First-principles data

According to SevenNet-0 (machine-learned potential), Ru11Rh (space group Pmm2) (remark: without LO-TO splitting) has an ω<sub>max</sub>(Γ) of 258 cm-1.
At the MACE-MPA-0 (machine-learned potential) level, Pb1 Si1 Zn1 (space group P6<sub>3</sub>/mmc) (remark: without LO-TO splitting) shows an ω<sub>max</sub>(Γ) of 151 cm-1.
According to MACE-MPA-0+D3(BJ) (machine-learned potential), Mo1 S2 Te2 W1 (space group P-6m2) ((0001) plane strained biaxially by +1.5%, remaining dimensions unchanged) (remark: without LO-TO splitting) has an ω<sub>max</sub>(Γ) of 398 cm-1.
According to vdW-DF, InGaP2 (space group P3m1) (remark: without LO-TO splitting) has an ω<sub>max</sub>(Γ) of 322 cm-1. As measured, InGaP2 (alloy, F-43m) has a highest zone-centre phonon of 372 cm⁻¹ (infrared transmission).
At the SevenNet-l3i5 (machine-learned potential) level, Ge2 O6 Ti1 Zr1 (space group P4/mmm) (remark: without LO-TO splitting) shows an ω<sub>max</sub>(Γ) of 882 cm-1.
According to PET-OMat-S (machine-learned potential), wurtzite InAs (space group P63mc) (remark: without LO-TO splitting) has an ω<sub>max</sub>(Γ) of 199 cm-1. As measured, InAs (P63mc) has a highest zone-centre phonon of 217.2 cm⁻¹ (nanostructure, 78 K, Raman scattering).
At the CHGNet 0.3.0 (machine-learned potential) level, a free-standing 2D crystal of In1 Se1 (remark: without LO-TO splitting) shows an ω<sub>max</sub>(Γ) of 166 cm-1.
According to rev-vdW-DF2, Ag2 As1 I1 Pb1 (space group P3m1) (remark: without LO-TO splitting) has an ω<sub>max</sub>(Γ) of 186 cm-1.
According to PET-OMat-S (machine-learned potential), Hf2 In1 Zr3 (space group P-6m2) (remark: without LO-TO splitting) has an ω<sub>max</sub>(Γ) of 181 cm-1.
According to rigid-ion Morse (force field), tetragonal BaTiO<sub>3</sub> (under 7.5 GPa) (remark: doubtful; without LO-TO splitting) has an ω<sub>max</sub>(Γ) of 680 cm-1. As measured, BaTiO3 (tetragonal perovskite, P4mm) at ambient pressure has a highest zone-centre phonon of 520 cm⁻¹ (powder, 300 K, Raman spectroscopy).
According to PET-OMAD-S (machine-learned potential), Ge7 Si1 (space group P3m1) (-2.25% axial strain in the [11-20] direction) (remark: without LO-TO splitting) has an ω<sub>max</sub>(Γ) of 388 cm-1.
At the AM05 level, rock-salt HfC (space group Fm-3m) (remark: doubtful: the differences between the cells may be largely numerical noise or rounding; without LO-TO splitting) shows an ω<sub>max</sub>(Γ) of 457 cm-1.
At the r2SCAN meta-GGA level, beta-LiAl (remark: without LO-TO splitting) shows an ω<sub>max</sub>(Γ) of 364 cm-1.
According to GFN1-xTB (tight binding), a free-standing 2D crystal of C (uniaxial strain of -1% in the sheet plane, transverse to the shortest primitive vector) (remark: doubtful: the k-mesh, or the interpolation on it, may be too coarse; without LO-TO splitting) has an ω<sub>max</sub>(Γ) of 1547 cm-1.
According to GGA-PBEsol, Mo1 W1 (space group R-3m) (under 6 GPa) (remark: without LO-TO splitting) has an ω<sub>max</sub>(Γ) of 241 cm-1.
According to Stillinger-Weber (force field), a free-standing 2D crystal of Mo3 S4 Se2 (+0.5% in-plane biaxial strain) (remark: without LO-TO splitting) has an ω<sub>max</sub>(Γ) of 496 cm-1.
According to PBE+D3(BJ), Ag2 Ga2 S1 Se3 (space group P3m1) (remark: without LO-TO splitting) has an ω<sub>max</sub>(Γ) of 309 cm-1.
At the GGA-PBEsol level, Pt2ZnAg (space group P4/mmm) (-3% biaxial strain in the (001) plane) (remark: without LO-TO splitting) shows an ω<sub>max</sub>(Γ) of 210 cm-1.
According to PET-MAD-S 1.6 (machine-learned potential), Bi2 Pb1 Te4 (space group I-4m2) (remark: without LO-TO splitting) has an ω<sub>max</sub>(Γ) of 115 cm-1.
According to PET-MAD-S 1.6+D3(BJ) (machine-learned potential), wurtzite CdS (space group P6<sub>3</sub>mc) (remark: without LO-TO splitting) has an ω<sub>max</sub>(Γ) of 306 cm-1. Measurements on CdS (F-43m) find a highest zone-centre phonon of 246 cm⁻¹ (film, 4.1 nm, 100 K, in situ resonant Raman).
According to SevenNet-l3i5 (machine-learned potential), Pb5CdS4Se2 (space group C2/m) (remark: without LO-TO splitting) has an ω<sub>max</sub>(Γ) of 219 cm-1.
At the SevenNet-l3i5 (machine-learned potential) level, Ge1 O4 Si1 (space group Cmmm) (lattice fixed to that of TiSiO<sub>4</sub>) (remark: without LO-TO splitting) shows an ω<sub>max</sub>(Γ) of 789 cm-1.
At the SevenNet-0 (machine-learned potential) level, S1 Se1 Zn2 (space group P3m1) ((0001) plane strained biaxially by -1%) (remark: without LO-TO splitting) shows an ω<sub>max</sub>(Γ) of 264 cm-1.
According to PET-MAD-S 1.6 (machine-learned potential), Li1 Nb1 O3 (space group P2<sub>1</sub>/c) (remark: without LO-TO splitting) has an ω<sub>max</sub>(Γ) of 871 cm-1. Experiment gives Li1 Nb1 O3 (R-3) a highest zone-centre phonon of 738 cm⁻¹ (powder, Raman scattering).